PBEsol gives Si4Ge5C in R3m a density of 4.159 g/cm³, a mean distance to the nearest neighbour of 2.268 Å, a lattice constant a of 3.799 Å, a lattice constant c of 46.70 Å and a mean distance from the Si site to its 4 nearest neighbours of 2.358 Å.
TPSS predicts that HfSi3C2Ge2 in P3m1 has a density of states within about 0.2 eV of the Fermi level of 0.338 states/eV per atom.
PBE predicts that Ba2SnTiO6 in Pmm2 has a volume of 13.9 Å³ per atom.
PBE gives TcNBr in P-6m2 (remark: doubtful: it includes the strain energy of another functional's geometry) an energy of formation of 0.51 eV per atom.
LDA gives Au3CuSn4 in C2/m (-2% biaxial strain in the (001) plane) a volume of 20.6 Å³ per atom.
MACE-MPA-0 (machine-learned potential) predicts that CoCrO4 in Cmcm (+2.4% biaxial strain in the (010) plane) has an energy relative to the unstrained cell of 5.885 meV/atom and a mean in-plane stress, positive in tension of 2.859 GPa.
PBE gives Ti4N4SO in Cm (+4.5% shear strain between [100] and [010]) an energy relative to the unstrained cell of 2.232 meV/atom and a shear stress of 0.927 GPa.
revPBE gives Cr2AlNbSe6 in R3 (-0.75% biaxial strain in the (0001) plane) a net moment of 0.41 μB per atom.
PBE predicts that Cr3Si in Fm-3m (+3% biaxial strain in the (110) plane, other dimensions held) (remark: doubtful) has a density of states within about 0.2 eV of the Fermi level of 0.734 states/eV per atom, a mean Fermi velocity of 2.159 10⁵ m/s, a spin polarisation near the Fermi level of -75.31 %, a largest spin moment on one atom of 1.638 μB, an energy relative to the unstrained cell of 25.82 meV/atom and a mean in-plane stress, positive in tension of 11.06 GPa.
PBE predicts that SnGe3 in P-4m2 (+2% biaxial strain in the (110) plane, other dimensions held) has a density of states within about 0.2 eV of the Fermi level of 0.080 states/eV per atom, an energy relative to the unstrained cell of 8.024 meV/atom and a mean in-plane stress, positive in tension of 2.046 GPa.
PBE0 gives Cu2FeSiTe4 in Fmm2 (+1.6% biaxial strain in the (001) plane) a net moment of 0.00 μB per atom.
LDA predicts that La2GaScO6 in P4/mmm has an energy of formation of -3.41 eV per atom.
MACE-MPA-0 (machine-learned potential) predicts that Y2AlBN4 in Cm has a volume of 13.4 Å³ per atom.
MACE-MPA-0 (machine-learned potential) predicts that NbSi3C4 in P-4m2 has a lowest optical phonon at the zone centre (negative if imaginary) of 132.8 cm⁻¹.
HSE06 predicts that SiGeC2 in P-6m2 (-2.25% biaxial strain in the (10-10) plane, other dimensions held) has a calculated smallest direct gap of 2.200 eV.
LAK predicts that Ga3AsSb2 in I-4m2 (+3% biaxial strain in the (001) plane) has a volume of 29.4 Å³ per atom.
PET-MAD-S 1.6 (machine-learned potential) predicts that InP in P6_3mc (on the lattice of InAs) (remark: without LO-TO splitting) has a top optical phonon of 287 cm⁻¹. When unstrained InP (zinc blende (B3), F-43m) is measured, the highest zone-centre phonon is 306.9 cm⁻¹ (confocal micro-Raman).
MACE-MPA-0 (machine-learned potential) gives Mg2CdZnTe4 in R3m an elastic constant C44 of 11.07 GPa, a Poisson's ratio (Hill average) of 0.337, a longitudinal speed of sound in a polycrystal of 3.473 km/s, a transverse speed of sound in a polycrystal of 1.724 km/s and an elastic Debye temperature of 178.0 K.
PET-OMAD-S (machine-learned potential) gives Mo2SSe3 in P-3m1 (P-3m1 order with 5% unlike pairs) (remark: doubtful: it includes the strain energy of another functional's geometry) an energy relative to the P-6m2 order of -0.647 meV/atom.
LDA predicts that Co2VSi in Fm-3m has a density of 7.648 g/cm³, a mean distance to the nearest neighbour of 2.403 Å, a lattice constant a of 5.551 Å and a mean distance from the V site to its 8 nearest neighbours of 2.403 Å. Experiment gives it a = 5.65 Å (polycrystal, 295 K, X-ray diffraction).
REBO (force field) gives a 2D sheet of MoS2 (+3% uniaxial strain along a shortest lattice vector, other dimensions held) a lowest optical phonon at the zone centre (negative if imaginary) of 280.3 cm⁻¹.
PBE predicts that a sheet of SnSe has an ionization potential of 4.39 eV.
r2SCAN gives In2PBi in R3m a density of states within about 0.2 eV of the Fermi level of 0.106 states/eV per atom.
HSE06+D3(BJ) predicts that α-quartz SiO2 in P3_121 (+1.5% biaxial strain in the (0001) plane) has a calculated smallest direct gap of 7.662 eV. Experiment gives unstrained SiO2 (P42/mnm) an optical gap of 8.75 eV (single crystal, 290 K, optical absorption threshold).
vdW-DF-cx gives WMoS6 in Amm2 an energy of formation of -0.47 eV per atom.
PBEsol predicts that CoPtSi2 in Pmc2_1 (+2.25% biaxial strain in the (001) plane) has a volume of 13.5 Å³ per atom.
r2SCAN predicts that Sn2Si3C4Ge in Cm has a lattice constant a of 5.929 Å, a lattice constant b of 3.424 Å, a lattice constant c of 14.43 Å, a density of 5.064 g/cm³, a mean distance to the nearest neighbour of 2.010 Å and a β of the conventional cell of 97.86 °.
PBE predicts that SiGe3 in P-4m2 (+1.2% biaxial strain in the (001) plane) has a volume of 23.4 Å³ per atom.
LDA gives Ba2ZrTiO6 in P4/mmm (at 10 GPa) (remark: doubtful) a hole mass (harmonic mean over directions) of 1.203 m_e.
PBEsol gives CdZn3O4 in Imm2 (on the lattice of MgZn3O4) a mean distance to the nearest neighbour of 1.962 Å and a mean distance from the Cd site to its 5 nearest neighbours of 2.163 Å.
PBE predicts that Al3AsSb2 in P3m1 has a lattice constant a of 4.279 Å, a lattice constant c of 21.16 Å, a density of 3.954 g/cm³ and a mean distance to the nearest neighbour of 2.590 Å.
LDA predicts that Al2TeSe in P63mc has a calculated smallest direct gap of 1.223 eV.